Crystal	Space group	Case	Method	Remark	Result	observed
TaHfTe	P4/nmm, tetragonal	-	r²SCAN+D3(BJ)	-	calculated band gap 0.00 eV	-
Cu2MgSiS3Se	Cm, monoclinic	substitutional arsenic on the sulfur site (site 2 of 2), on 1 of 12 sublattice sites	DFT-HSE06	-	substitution energy 2.45 eV	-
Ti4HfC2N3	R3m, rhombohedral	neutral vacancy on the hafnium sublattice, calculated in a cell of 40 atoms	DFT-r2SCAN	-	density of states within about 0.4 eV of the Fermi level 0.267 states/eV per atom	-
fluorite CaF2	-	(311) surface plane, 6.5 Å thick film	r²SCAN+D4	-	calculated band gap 6.93 eV	bulk CaF2 (Fm-3m): band gap 12.0 eV
GaTi3	Pm-3n, cubic	neutral interstitial hydrogen, calculated in a cell of 32 atoms	DFT-r2SCAN	-	largest shift of a host atom 0.063 Å	-
Al4InPAs4	Cm, monoclinic	(010) surface plane, 6.1 Å thick film	DFT-PBEsol	-	electron affinity 5.03 eV	-
MgRh4Zn2Ge	P4/mmm	Au substituting for Zn (site 2 of 2), 1 in 8	DFT-r2SCAN	-	lattice constant a 4.246 Å; lattice constant c 6.131 Å; mean distance from the doped site to its 8 nearest neighbours 2.731 Å; change in volume per atom 1.474 %	-
GaB2As2Sb	Cm, monoclinic	neutral interstitial fluorine, calculated in a cell of 30 atoms	DFT-r2SCAN	doubtful: the average over energy may be far from the value at the Fermi level itself, and can even change the other way	density of states within about 0.4 eV of the Fermi level 0.077 states/eV per atom	-
Pd3Nb	P6_3/mmc, hexagonal	-	DFT-PBEsol	-	formation energy -0.44 eV per atom	-
RhIr2	Immm, orthorhombic	(001) surface plane, 12.1 Å thick film	optB86b-vdW	-	work function 5.11 eV	-
Cu4PdPt5	P4/mmm, tetragonal	(110) surface plane, 3.9 Å thick film	DFT-r2SCAN	-	surface energy 2.07 J/m²	-
CdMgO2	Pmmn, orthorhombic	neutral vacancy on the oxygen sublattice (next to 4 Cd and 2 Mg), calculated in a cell of 32 atoms	r²SCAN+D3(BJ)	-	calculated widest gap near the Fermi level 1.762 eV; calculated gap between filled and empty levels 1.762 eV	-